Q: What does HSE give for a neutral Se vacancy (6-fold site) in a sheet of Bi2SSe2 (35-atom cell)?
A: The calculated largest energy gap near the Fermi level is 0.931 eV and the calculated ε(lowest unoccupied) − ε(highest occupied) is 0.931 eV.

Task: estimate the r²SCAN result for substitutional I on the Te site (ITe) (next to 1 Ag, 1 In and 2 Mn) in AgMnInTe3 (P1, No. 1) (1 in 18).
Answer: calculated largest energy gap near the Fermi level 0.502 eV and calculated ε(lowest unoccupied) − ε(highest occupied) 0.000 eV

Q: What does r²SCAN+D3(BJ) give for Be substituting for In in InSiTe3 (P-31m) (1 in 6)?
A: The calculated largest energy gap near the Fermi level is 0.668 eV and the calculated ε(lowest unoccupied) − ε(highest occupied) is 0.000 eV.

Q: What does LDA give for a neutral Ca-on-Sb antisite defect (CaSb) in pyrochlore Ca2Sb2O7 (44-atom cell) (remark: doubtful: a missing or small moment may come from starting with too little spin, or none)?
A: The calculated largest energy gap near the Fermi level is 1.929 eV.
Experiment gives Ca2Sb2O7 (Imma) an optical gap of 4.5 eV (from a Tauc plot, at an unstated temperature, by diffuse reflectance, on a powder).

Q: What does evGW0@PBEsol give for monoclinic InTaO4?
A: The calculated largest energy gap near the Fermi level is 5.519 eV and the calculated ε(lowest unoccupied) − ε(highest occupied) is 5.519 eV.

Task: estimate the r²SCAN+D4 result for InGa3Al2N6 (P31m, No. 157).
Answer: calculated largest energy gap near the Fermi level 2.579 eV and calculated ε(lowest unoccupied) − ε(highest occupied) 2.579 eV

Q: What does r²SCAN give for substitutional Sn on the Al site (SnAl) (site 7 of 7) in Al7As5Sb2 (R3m, No. 160) (1 in 21) (remark: doubtful)?
A: The calculated largest energy gap near the Fermi level is 0.426 eV.

Task: estimate the CAM-B3LYP result for tetragonal PbTiO3 (P4mm).
Answer: calculated largest energy gap near the Fermi level 5.973 eV and calculated ε(lowest unoccupied) − ε(highest occupied) 5.973 eV

Q: What does HSE06+D3(BJ) give for substitutional Zr on the Sc site (ZrSc) in ScSCl (Pmmn, No. 59) (1 in 8)?
A: The calculated largest energy gap near the Fermi level is 2.643 eV and the calculated ε(lowest unoccupied) − ε(highest occupied) is 0.000 eV.

Task: estimate the HSE06+D3(BJ) result for substitutional Al on the Pt site (AlPt) in PtBr2I2 (C2/m, No. 12) (1 in 5).
Answer: calculated largest energy gap near the Fermi level 1.180 eV and calculated ε(lowest unoccupied) − ε(highest occupied) 0.000 eV

Q: What does HSE give for substitutional Br on the O site (BrO) in Zn2SiO4 (I-42d, No. 122) (1 in 16)?
A: The calculated largest energy gap near the Fermi level is 3.800 eV and the calculated ε(lowest unoccupied) − ε(highest occupied) is 0.000 eV.
When undoped Zn2SiO4 (willemite, R-3) is measured, the band gap is 5.4 eV.

Q: What does revPBE0 give for MgBeSi2As4 (I-4, No. 82)?
A: The calculated largest energy gap near the Fermi level is 2.524 eV and the calculated ε(lowest unoccupied) − ε(highest occupied) is 2.524 eV.

Task: estimate the HSE result for a neutral missing S atom (VS) in Zn5S2SeTe2 (I-4m2, No. 119) (30-atom cell).
Answer: calculated largest energy gap near the Fermi level 2.296 eV and calculated ε(lowest unoccupied) − ε(highest occupied) 2.296 eV

Task: estimate the vdW-DF2 result for hexagonal ZnTiO3.
Answer: calculated largest energy gap near the Fermi level 2.932 eV and calculated ε(lowest unoccupied) − ε(highest occupied) 2.932 eV
In experiments on ZnTiO3 (R-3), the band gap is 3.06 eV.

Task: estimate the HSE result for Sr substituting for Na (site 1 of 2) in KNa2SbCl6 (R3) (1 in 8).
Answer: calculated largest energy gap near the Fermi level 3.682 eV, calculated ε(lowest unoccupied) − ε(highest occupied) 0.000 eV, M_tot per cell 1 μB and largest local magnetic moment (spin contribution) 0.134 μB

Q: What does OFR2 give for substitutional Ba on the Sr site (BaSr) (12-fold site) in Ruddlesden–Popper Sr3Ti2O7 (1 in 6)?
A: The calculated largest energy gap near the Fermi level is 2.001 eV and the calculated ε(lowest unoccupied) − ε(highest occupied) is 2.001 eV.
In the lab, undoped Sr3Ti2O7 (layered perovskite, I4/mmm) shows a band gap of 3.2 eV.